Computed values

We ran r2SCAN on tetragonal Y₄Co₃Ga₁₆ (space group P4/mmm, no. 123) and found that its volume is 17.1 Å³ per atom.
When monoclinic CoC₄H₂O₄·3H₂O (space group Cc, no. 9) is calculated with derived from the RPA on the spins' coupling (on r²SCAN+U's orbitals) (remark: too small to rank the orders), the lead of the best antiparallel order over parallel spins by the RPA is -0.1 meV per magnetic atom.
When the tetragonal Ca₃Ga₂O₆(1 0 1) surface (space group I4/mmm, no. 139) is calculated with r2SCAN, the surface energy is 0.87 J/m².
We ran r2SCAN on orthorhombic BaPt₂In₄ (space group Pnma, no. 62) and found that its density is 9.62 g/cm³, its energy above competing phases is 7 meV/atom, its cohesive energy is 3.99 eV/atom and its states at Fermi level is 0.37 per eV per atom.
We ran diffusion Monte Carlo on cohesion (with LDA's fixed nodes) on triclinic LiC₃H₂N₇·H₂O (space group P1̄, no. 2) and found that its cohesive energy by diffusion Monte Carlo is 4.55 eV per atom.
We ran PBEsol on the A15 Cr₃Ge(1 0 0) surface (no spin) and found that its surface energy is 2.72 J/m².
We ran r²SCANh on orthorhombic Ca₂SnO₄ (space group Pbca, no. 61) (no spin) and found that its volume is 13.4 Å³ per atom. In experiments on Ca2SnO4 (Pbam), the volume is 13.02 Å³/atom (diffraction).
When α-quartz GeO₂ (space group P3₁21, no. 152) is calculated with AFQMC on cohesion (against r²SCAN), the correction by AFQMC to the cohesive energy is 0.05 eV per atom.
We ran r²SCAN+rVV10, quasi-harmonic to first order on tetragonal Ga₂GeTe (space group I4̄2d, no. 122) and found that its mean linear thermal expansion at 300 K by r2SCAN is 7.9 10⁻⁶/K, its mean linear thermal expansion from 300 to 1000 K by r2SCAN is 8.4 10⁻⁶/K, its mean Grüneisen parameter at 300 K by r2SCAN is 0.87 and its thermal pressure coefficient at 300 K by r2SCAN is 1.31 MPa/K.
When orthorhombic ErPdGa₂ (space group Cmcm, no. 63) is calculated with r2SCAN, the shear modulus is 57 GPa and the Young's modulus is 145 GPa.
We ran PBE0 on Ca5(BO3)3Br (space group C2221) and found that its formation energy is -2.91 eV per atom.
When Mn₃NiN antiperovskite is calculated with r2SCAN, the density is 6.75 g/cm³, the cohesive energy is 4.19 eV/atom and the states at Fermi level is 0.555 per eV per atom.